LDA run on InGa₃Te₄ in P3m1, -1.6% biaxial strain in the (0001) plane (remark: doubtful: the gap is so narrow that the bands may be inverted) finished: electron effective mass m* = 0.31 mₑ
GGA-PBEsol run on Ta₂NbPN₂ in Pm finished: DOS near EF (about ±0.2 eV) = 0.241 states/eV per atom
LDA run on In₂GaAl₃Sb₃As₃ in Cm finished: theoretical Eg = 0.00 eV
RPBE run on LaAl₂Ge₂ in P3̄m1 finished: DOS near EF (about ±0.2 eV) = 0.363 states/eV per atom
SevenNet-0 (machine-learned potential) run on LuTbCr₄ in F4̄3m finished: bulk modulus K = 86 GPa
GGA-PBE run on carborundum in P3m1 finished: single-crystal elastic constant C33 = 534.1 GPa, single-crystal elastic constant C44 = 159.3 GPa, Poisson's ratio (Voigt–Reuss–Hill average) = 0.162, empirically estimated Vickers hardness = 28.10 GPa, longitudinal wave velocity of the polycrystalline aggregate = 12.06 km s⁻¹, isotropic aggregate VS = 7.660 km s⁻¹ [observed: SiC (6H, P63mc): Poisson's ratio = 0.17, Knoop hardness = 2480 kgf/mm², or 24.32 GPa; SiC (phase not stated): longitudinal speed of sound = 13.06 km/s, transverse speed of sound = 7.2 km/s (ceramic, armour-grade tile, density 3.155 g/cm3, ultrasonic)]
PET-OMat-S (machine-learned potential) run on KBiTi2O6 in P4/mmm finished: atomic volume = 12.2 Å^3/atom
MACE-MPA-0+D3(BJ) (machine-learned potential) run on PbHg₂I₆ in R3m finished: lowest q = 0 optical phonon frequency ν_opt (minus sign if imaginary) = 11.06 cm-1
rVV10 run on FeNbS4 in P-6m2 finished: lowest q = 0 optical phonon frequency ν_opt (minus sign if imaginary) = 19.33 cm-1
GGA-PBEsol run on β-silver mercuric iodide, +2.4% biaxial strain in the (001) plane finished: atomic volume = 36.4 Å^3/atom [observed: unstrained Ag2HgI4 (I-4): volume = 36.01 Å³/atom (diffraction)]
PET-OMat-S (machine-learned potential) run on TiSi₃O₈ in R3m finished: atomic volume = 19.0 Å^3/atom
MACE-MPA-0+D3(BJ) (machine-learned potential) run on In₃GaN₄ in Pm, +1.5% shear strain between [001] and [010] finished: strain energy = 0.559 meV per atom, shear stress τ = 0.818 GPa
revTPSS run on WMoCuAl₅ in P4/mmm (remark: doubtful: it includes the strain energy of another functional's geometry) finished: formation energy per atom = -0.20 eV per atom
GGA-PBEsol run on YIn3N4 in Pmmm (remark: doubtful) finished: DOS near EF (about ±0.2 eV) = 0.013 states/eV per atom
PET-OMAD-S (machine-learned potential) run on TeSe₅ in C2 finished: atomic volume = 25.3 Å^3/atom
GGA-PBE run on SbNbSe₄ in Cmmm finished: atomic volume = 27.5 Å^3/atom
WC run on simple cubic Bi in Pm-3m finished: bulk modulus K = 56 GPa [observed: Bi (R-3m): bulk modulus = 31.3 GPa (293 K)]
GGA-PBE run on Au₂Cu in P3̄m1, +0.75% biaxial strain in the (0001) plane finished: length of lattice vector a = 2.915 angstrom, unit-cell edge length c = 6.641 angstrom, calculated density = 15.54 g/cm3, avg. NN distance rNN = 2.681 angstrom, min. Au–1NN distance = 2.681 angstrom, distance from Au to its farthest first-shell neighbor = 2.987 angstrom
GGA-PBEsol run on Zr₂HfN₃ in Immm finished: formation energy per atom = -1.98 eV per atom
PBE0@PBE run on wurtzite zinc monoselenide in P6₃mc, +3% biaxial strain in the (0001) plane finished: theoretical lowest direct band-gap energy E_dir = 2.671 eV [observed: unstrained ZnSe (wurtzite, P63mc): band gap = 2.8 eV]
PBE+D3(BJ) run on Al2PCl2Br in P2/m, +4.5% shear strain between [001] and [010] finished: avg. NN distance rNN = 2.262 angstrom, min. Cl–1NN distance = 2.118 angstrom, distance from Cl to its farthest first-shell neighbor = 2.298 angstrom
GGA-PBE run on 2H-copper indium oxide (remark: without LO-TO splitting) finished: highest-frequency Γ mode without LO–TO splitting = 673 cm-1 [observed: CuInO2 (3-layer polytype, R-3m): highest zone-centre phonon = 678 cm⁻¹ (powder, Raman)]
LDA run on Nb₃AsP₂ in Cm, Cm order with 50% unlike pairs (remark: doubtful: it includes the strain energy of another functional's geometry) finished: ΔE relative to the Cm ordered structure (42% unlike pairs) = -1.094 meV per atom
PET-OMat-S (machine-learned potential) run on ScCr₂ in P6₃/mmc (remark: without LO-TO splitting) finished: highest-frequency Γ mode without LO–TO splitting = 290 cm-1
BLYP run on FePtPdNi in Pmmm, -2.4% biaxial strain in the (010) plane finished: magnetic moment = 1.14 Bohr magnetons per atom
rSCAN run on CuCo5Te8 in F-43m finished: DOS near EF (about ±0.4 eV) = 0.453 states/eV per atom
r2SCAN+rVV10 run on HgBiS2 in P3m1 finished: DOS near EF (about ±0.2 eV) = 0.408 states/eV per atom, mean carrier speed at the Fermi energy = 4.456 10⁵ m/s
PBE+D3(BJ) run on BiTaC₂ in R3m finished: formation energy per atom = 0.71 eV per atom
PET-MAD-S 1.6+D3(BJ) (machine-learned potential) run on Zn₄SSeTe₂ in Amm2 finished: G_VRH = 26.77 GPa, E_VRH = 69.54 GPa
WC run on hexagonal diamond elemental silicon finished: atomic volume = 20.1 Å^3/atom [observed: Si (Fd-3m): volume = 20.02 Å³/atom (diffraction)]
PBE+D3(BJ) run on WReSSe₃ in P3m1 finished: atomic volume = 19.1 Å^3/atom
GGA-PBE run on RbAgO in I4/mmm, started as I-4m2 finished: atomic volume = 25.9 Å^3/atom [observed: volume = 23.74 Å³/atom (diffraction)]